Calculated properties

formula & symmetry & system & method & remark & result & experiment \\
\hline
C$_{25}$H$_{23}$NSe & C2 & - & HSE06+D3(BJ) & - & calculated lowest direct bandgap 2.651 eV & - \\
NiCuO$_2$ & C2/c & - & AM05+SOC & - & magnetization M 0.22 Bohr magnetons per atom & - \\
Pt$_3$Pu & Pm-3m & - & GGA-PBEsol & doubtful & formation enthalpy -0.35 eV atom⁻¹ & formation enthalpy = -219 kJ/mol, or -0.568 eV/atom (298 K, Knudsen effusion mass spectrometry) \\
PbSe & P4$_2$/mnm & on the lattice of HgSe & DFT-LDA & - & calculated E$_{gap}$ 0.00 eV & unstrained PbSe (halite, Fm-3m): band gap = 0.26 eV (298 K) \\
Sn$_2$PbSrO$_6$ & P4$_2$/mcm & - & GGA-PBEsol & - & volume 13.4 Å^3/atom & - \\
MnTaVGe & F-43m & - & SCAN & doubtful: a missing or small moment may come from starting with too little spin, or none & volume 13.7 Å^3/atom & - \\
PbRhZrLi & F-43m & - & PBEsol+DMFT & - & largest local d moment surviving at long times in the paramagnet 0.000 μB; largest instantaneous d-shell moment m$_{inst}$ 1.184 μB & - \\
B$_4$NPAs$_2$ & P-4m2 & - & SCAN & - & hole effective mass m$_h$* harmonically averaged over directions 0.280 m_0; optical transition energy (median) 6.706 eV & - \\
TiS & P-6m2 & at 16 GPa & GGA-PBEsol & - & electronic density of states near the Fermi level (within about 0.2 eV) 0.152 states/eV per atom; average v$_F$ 2.396 10⁵ m/s & - \\
InGeBi & Cm & - & r²SCAN & - & volume 27.1 Å^3/atom & - \\
Ag$_3$Pt & I4/mmm & - & r²SCAN & - & electronic density of states near the Fermi level (within about 0.2 eV) 0.268 states/eV per atom; average v$_F$ 10.09 10⁵ m/s; Voigt–Reuss–Hill shear modulus 38.57 GPa; polycrystalline Young's modulus (Hill) 105.7 GPa; elastic stiffness constant C$_{11}$ 167.1 GPa; elastic stiffness constant C$_{12}$ 115.0 GPa & - \\
As$_2$S$_2$Se & R3m & - & HSE06+D3 & doubtful & hole effective mass m$_h$* harmonically averaged over directions 0.465 m_0 & - \\
Sn$_2$In$_3$RhLa$_3$ & P-62m & - & PET-MAD-S 1.6 (machine-learned potential) & without LO-TO splitting & highest phonon wavenumber at q = 0 (without LO–TO splitting) 133 cm^-1 & - \\
Zn$_3$Hg$_2$Te$_5$ & I-4m2 & -1.5% biaxial strain in the (001) plane & SevenNet-l3i5 (machine-learned potential) & - & volume 31.9 Å^3/atom & - \\
delafossite AlAgO$_2$ & R-3m & +0.75% uniaxial strain along [11-20] & HSE & - & volume 11.1 Å^3/atom & unstrained AlAgO2 (P63/mmc): volume = 11.09 Å³/atom (diffraction) \\
Ti$_4$GeC$_2$P & P-6m2 & +0.5% uniaxial strain along [11-20] & r²SCAN & - & volume 13.0 Å^3/atom & - \\
TiWPt2Al4 & Pmm2 & - & rMS-RPBEl & - & electronic density of states near the Fermi level (within about 0.2 eV) 0.501 states/eV per atom & - \\
cubic BiAgCs$_2$Br$_6$ & - & at 4.5 GPa & PBE0@PBE & - & calculated E$_{gap}$ 2.46 eV & BiAgCs2Br6 (cubic double perovskite, Fm-3m) at ambient pressure: band gap = 2.05 eV (powder, UV-Vis absorption) \\
Sn$_2$S$_3$Te & P3m1 & - & rMS-RPBEl & - & calculated E$_{gap}$ 0.00 eV & - \\
NpCl$_3$ & P6$_3$/m & +1.5% uniaxial strain along [0001] & AM05+U & - & maximum atom-resolved spin moment 4.043 μB; strain energy per atom 0.782 meV atom⁻¹; uniaxial stress σ (positive in tension) 0.680 GPa & - \\
Ni$_3$CoMn$_2$ & Cmmm & - & GGA-PBEsol & - & lattice parameter a 3.486 Å; unit-cell parameter b 10.56 Å; unit-cell parameter c 3.528 Å; crystal density 8.821 g/cm^3; average distance from each atom to its closest neighbor 2.443 Å & - \\
SnCsSbBr$_6$ & P312 & - & r²SCAN & - & calculated E$_{gap}$ 2.78 eV & - \\
C$_{12}$H$_{12}$CrO$_6$ & R3 & at 1 GPa & rVV10 & doubtful: two programs disagree under rVV10 & conduction-band effective mass 3.79 m_0 & - \\
Ag$_2$SbInSe$_4$ & Ama2 & - & EV93 & - & calculated lowest direct bandgap 0.767 eV & - \\